Calculated properties

V$_{3}$Co in Pm$\bar{3}$n, No. 223
functional: PBEsol
ρ: 7.270 g/cc
mean distance to the closest neighbouring atom: 2.363 Å
lattice parameter a: 4.591 Å
mean bond length between the Co site and its 12 nearest neighbours: 2.566 Å
lab value: a = 4.675 Å (cubic)

BiSeBr in Pnma
functional: r²SCAN+D3(BJ)
ρ: 6.795 g/cc
mean distance to the closest neighbouring atom: 2.839 Å
lattice parameter a: 8.288 Å
b lattice parameter: 4.116 Å
length of lattice vector c: 10.54 Å
mean bond length between the Se site and its 3 nearest neighbours: 2.802 Å
lab value: density 6.94 g/cm³ (298 K, X-ray), a = 8.214, b = 4.108, c = 10.477 Å (powder XRD, on the paper's own axes)

Hf$_{3}$Nb$_{3}$C$_{2}$N$_{4}$ in C2/m, No. 12, ordered, space group C2/m, 33% unlike pairs
functional: r2SCAN
ρ: 10.89 g/cc
mean distance to the closest neighbouring atom: 2.224 Å
lattice parameter a: 16.50 Å
b lattice parameter: 3.179 Å
length of lattice vector c: 5.512 Å
cell angle beta (conventional cell): 109.4 degrees

Hf$_{2}$Ag in Cmcm, No. 63
functional: PBE
ρ: 12.54 g/cc
mean distance to the closest neighbouring atom: 3.017 Å
lattice parameter a: 4.233 Å
b lattice parameter: 13.49 Å
length of lattice vector c: 4.312 Å

cubic perovskite PbSnO$_{3}$
functional: PBE
remark: doubtful
ρ: 8.838 g/cc
mean distance to the closest neighbouring atom: 2.234 Å
mean bond length between the Sn site and its 6 nearest neighbours: 2.063 Å
lab value: PbSnO3 (phase not stated): density 8.1 g/cm³

YInN2 in P4/nmm
functional: PBE
ρ: 6.891 g/cc
mean distance to the closest neighbouring atom: 2.307 Å
lattice parameter a: 3.443 Å
length of lattice vector c: 9.418 Å
mean bond length between the Y site and its 6 nearest neighbours: 2.422 Å

Ni$_{2}$Ga in P6$_{3}$/mmc, No. 194
functional: PBE
ρ: 8.684 g/cc
mean distance to the closest neighbouring atom: 2.398 Å
lattice parameter a: 4.051 Å
length of lattice vector c: 5.035 Å
average first-shell bond length around the Ni site: 2.596 Å
lab value: a = 3.99, c = 4.97 Å (B8)

Ru$_{2}$Cu in P4/mmm, No. 123
functional: PBEsol
ρ: 9.900 g/cc
mean distance to the closest neighbouring atom: 2.453 Å
lattice parameter a: 4.223 Å
length of lattice vector c: 2.499 Å
mean bond length between the Ru site and its 4 nearest neighbours: 2.453 Å

vacancy-ordered double perovskite K2TiCl6 in Fm-3m, +1.6% uniaxial strain along [110]
functional: PBEsol
ρ: 2.436 g/cc
mean distance to the closest neighbouring atom: 2.577 Å
shortest Ti nearest-neighbour distance: 2.329 Å
largest Ti–ligand distance in the first coordination shell: 2.336 Å
average lateral strain: -0.432 %
lab value: unstrained K2TiCl6 (Fm-3m): density 2.4 g/cm³ (298 K)

Sn$_{3}$Zn$_{2}$CdS$_{3}$Se$_{3}$ in P31m, No. 157
functional: r2SCAN
ρ: 4.439 g/cc
mean distance to the closest neighbouring atom: 2.524 Å
lattice parameter a: 7.006 Å
length of lattice vector c: 8.206 Å
mean bond length between the Sn site and its 4 nearest neighbours: 2.907 Å

HfSi3O8 in P2/m
functional: PBE
ρ: 5.890 g/cc
mean distance to the closest neighbouring atom: 1.833 Å
lattice parameter a: 4.375 Å
b lattice parameter: 2.831 Å
length of lattice vector c: 8.894 Å
cell angle beta (conventional cell): 90.21 degrees

Mn$_{2}$FeCo$_{9}$ in P4/mmm, No. 123
functional: PBE
ρ: 8.634 g/cc
mean distance to the closest neighbouring atom: 2.497 Å
lattice parameter a: 3.545 Å
length of lattice vector c: 10.65 Å
mean bond length between the Co site and its 12 nearest neighbours: 2.508 Å

ordered In$_{0.5}$Ga$_{0.5}$Bi in P3m1, No. 156
functional: PBE
ρ: 6.791 g/cc
mean distance to the closest neighbouring atom: 2.843 Å
lattice parameter a: 4.690 Å
length of lattice vector c: 7.733 Å
mean bond length between the Bi site and its 4 nearest neighbours: 2.883 Å

ordered Al$_{1.5}$Ga$_{0.5}$S$_{3}$ in R3, No. 146
functional: PBEsol
ρ: 3.293 g/cc
mean distance to the closest neighbouring atom: 2.372 Å
lattice parameter a: 6.050 Å
length of lattice vector c: 16.37 Å
mean bond length between the S site and its 4 nearest neighbours: 2.421 Å

AuGd in Pm$\bar{3}$m, No. 221
functional: LDA
ρ: 13.19 g/cc
mean distance to the closest neighbouring atom: 3.071 Å
lattice parameter a: 3.546 Å
mean bond length between the Au site and its 8 nearest neighbours: 3.071 Å
lab value: a = 3.601 Å (CsCl type, 298 K)

AlB$_{2}$P$_{2}$N in P3m1, No. 156
functional: PBE
ρ: 3.052 g/cc
mean distance to the closest neighbouring atom: 1.867 Å
lattice parameter a: 2.802 Å
length of lattice vector c: 9.964 Å
mean bond length between the N site and its 4 nearest neighbours: 1.658 Å

PtCoO$_{2}$ delafossite
functional: PBEsol
ρ: 11.76 g/cc
mean distance to the closest neighbouring atom: 1.913 Å
lattice parameter a: 2.808 Å
length of lattice vector c: 17.74 Å
mean bond length between the Pt site and its 2 nearest neighbours: 1.991 Å
lab value: a = 2.823, c = 17.808 Å (delafossite, hexagonal setting, powder XRD)

CuNbO$_{3}$ in Cc, No. 9
functional: r2SCAN
ρ: 6.152 g/cc
mean distance to the closest neighbouring atom: 1.938 Å
lattice parameter a: 8.885 Å
b lattice parameter: 5.240 Å
length of lattice vector c: 5.544 Å
cell angle beta (conventional cell): 121.2 degrees

Zr$_{2}$AlBiTe$_{2}$ in P$\bar{4}$m2, No. 115
functional: PBEsol
ρ: 8.054 g/cc
mean distance to the closest neighbouring atom: 2.942 Å
lattice parameter a: 3.992 Å
length of lattice vector c: 8.716 Å
mean bond length between the Al site and its 8 nearest neighbours: 2.933 Å

W in Im$\bar{3}$m, No. 229
functional: PBEsol
ρ: 19.46 g/cc
mean distance to the closest neighbouring atom: 2.731 Å
lattice parameter a: 3.154 Å
mean bond length between the W site and its 8 nearest neighbours: 2.731 Å
lab value: density 19.25 g/cm³ (near STP), a = 3.16 Å (bcc, pyrolytic deposit)

Ti$_{12}$In$_{2}$TlSn in P$\bar{6}$m2, No. 187
functional: PBEsol
ρ: 6.698 g/cc
mean distance to the closest neighbouring atom: 2.887 Å
lattice parameter a: 5.840 Å
length of lattice vector c: 9.462 Å
mean bond length between the Tl site and its 12 nearest neighbours: 2.926 Å

rock-salt TiN, under biaxial strain of +3% in the (110) plane
functional: PBEsol
ρ: 5.297 g/cc
mean distance to the closest neighbouring atom: 2.117 Å
shortest Ti nearest-neighbour distance: 2.117 Å
largest Ti–ligand distance in the first coordination shell: 2.166 Å
lattice strain Δd/d$_{0}$ of the (110) planes: -1.732 %
lab value: unstrained TiN (cubic, Fm-3m): density 5.44 g/cm³ (theoretical (X-ray) density)

W$_{2}$Al$_{5}$N$_{7}$ in P$\bar{6}$m2, No. 187
functional: r2SCAN
ρ: 7.695 g/cc
mean distance to the closest neighbouring atom: 2.086 Å
lattice parameter a: 2.821 Å
length of lattice vector c: 18.81 Å
mean bond length between the Al site and its 6 nearest neighbours: 2.094 Å

RuNiSi in F$\bar{4}$3m, No. 216
functional: PBEsol
ρ: 7.697 g/cc
mean distance to the closest neighbouring atom: 2.361 Å
lattice parameter a: 5.453 Å
mean bond length between the Ru site and its 4 nearest neighbours: 2.361 Å